DFT results

We ran DFT-PBE on SeZn in P4₂/mnm and found that its calculated minimum direct band gap is 1.302 eV. As measured, SeZn (F-43m) has a band gap of 2.6 eV (300 K).

When AgCuSe in Cmcm (under +1.8% shear between [001] and [100]) is calculated with PBEsol0, the calculated minimum direct band gap is 1.303 eV.

We ran DFT-PBE on SSeZn₂ in P-4m2 (-1% biaxial strain parallel to (001)) and found that its calculated minimum direct band gap is 1.479 eV.

When Ge₂HfO₈Zr in I-4 is calculated with DFT-HSE06, the calculated minimum direct band gap is 5.871 eV.

When Al2TaNbN4O2 in P1 (-1% biaxial strain in the (001) plane) is calculated with HSE06@PBE, the calculated minimum direct band gap is 4.425 eV.

We ran GW (G0W0@PBE) on ScYAl2O6 in I-42m and found that its calculated minimum direct band gap is 5.099 eV.

When Al₂AsSb in R3m is calculated with DFT-PBE, the calculated minimum direct band gap is 0.388 eV.

We ran rSCAN on HfO₆Pb₂Ti in P4/mmm and found that its calculated minimum direct band gap is 1.977 eV.

We ran DFT-PBE on Zn4S3Se in Pm and found that its calculated minimum direct band gap is 1.953 eV.

We ran rev-vdW-DF2 on CdO₂Sn in Cmc2₁ and found that its calculated minimum direct band gap is 1.267 eV.

When O₆Si₂Zr in C222 (+1.2% biaxial strain parallel to (001)) is calculated with MS2, the calculated minimum direct band gap is 5.594 eV.

We ran HSE06@PBE on Ge₃N₈Zr₃ in R-3m and found that its calculated minimum direct band gap is 2.776 eV.

When MoSSeTe₂W in P3m1 (uniaxially strained by +1.6% along [11-20]) is calculated with DFT-HSE06, the calculated minimum direct band gap is 1.237 eV.

We ran HSE06@PBE on AlAs₃Ga₅P₃ in Pmm2 (uniaxially strained by -1% along [001]) and found that its calculated minimum direct band gap is 1.979 eV.

We ran TPSS on HfZr3O8 in Amm2 (-3% biaxial strain in the (001) plane) and found that its calculated minimum direct band gap is 4.650 eV.

When 2H-SZn (under +3.6% shear between [11-20] and [1-100]) is calculated with DFT-PBE, the calculated minimum direct band gap is 1.996 eV. Measurements on unstrained SZn (2H, P63mc) find a band gap of 3.91 eV (2 K, gap at Gamma).

When Ba₂O₉SrTi₃ in P4/mmm is calculated with GLLB-SC, the calculated minimum direct band gap is 3.885 eV.

We ran GW (G0W0@PBE) on GeO in Cmc2₁ and found that its calculated minimum direct band gap is 2.927 eV.

When NaYAsBr in R3m (-1% biaxial strain in the (0001) plane) is calculated with DFT-PBE, the calculated minimum direct band gap is 2.246 eV.

We ran HSE06@PBE on Cd₂SeTe₂Zn in Imm2 (under +6.75% shear between [010] and [001]) and found that its calculated minimum direct band gap is 1.438 eV.

We ran DFT-r2SCAN on anti-CdCl2-type Cs₂O and found that its calculated minimum direct band gap is 1.876 eV. In experiments on it, the smallest direct gap is 2.2 eV (powder, 4.2 K, optical absorption).

When AlInN₂ in P3m1 (+0.5% biaxial strain parallel to (0001)) is calculated with GW (G0W0@PBE), the calculated minimum direct band gap is 1.528 eV. Measurements on Al0.5In0.5N (alloy, wurtzite, P63mc) find an optical gap of 2.56 eV (film, sputtered on sapphire, degenerate n-type 10^20-10^21 cm-3, Burstein-Moss shifted).

When Ga₃P₂Sb in I-4m2 is calculated with HSEsol, the calculated minimum direct band gap is 1.246 eV. Measurements on Ga3P2Sb (alloy, F-43m) find a band gap of 1.7 eV (film, spectroscopic ellipsometry).

We ran HSE06@PBE on rosiaite (O₆PbSb₂) (under 3 GPa pressure) and found that its calculated minimum direct band gap is 3.472 eV.

When C₂GeSi in P3m1 is calculated with DFT-PBEsol, the calculated minimum direct band gap is 2.987 eV.

We ran HSE06@PBE on Ga₂O₃ in P-3m1 and found that its calculated minimum direct band gap is 3.973 eV. Experimentally, Ga2O3 (β, C2/m) has a smallest direct gap of 4.9 eV (ARPES).

We ran GW (G0W0@PBEsol) on ZB AsGa and found that its calculated minimum direct band gap is 1.294 eV. Experimentally, it has a band gap of 1.35 eV (direct).

We ran DFT-PBEsol on CaO₄Zn₃ in R3m (uniaxially strained by -1.2% along [11-20]) and found that its calculated minimum direct band gap is 0.985 eV.

We ran HSE06@PBE on B₃Ga₂P₅ in Imm2 (uniaxially strained by +1.2% along [001]) and found that its calculated minimum direct band gap is 1.515 eV.

When NbO₅Ta in Pmm2 (uniaxially strained by +1% along [001], zero transverse strain) is calculated with BLYP, the calculated minimum direct band gap is 2.054 eV.

When BKO₂ in Fd-3m is calculated with DFT-PBEsol, the calculated minimum direct band gap is 5.817 eV.

We ran HSE06@PBE on AlGa₃P₄ in P3m1 (uniaxially strained by -2% along [0001]) and found that its calculated minimum direct band gap is 2.140 eV.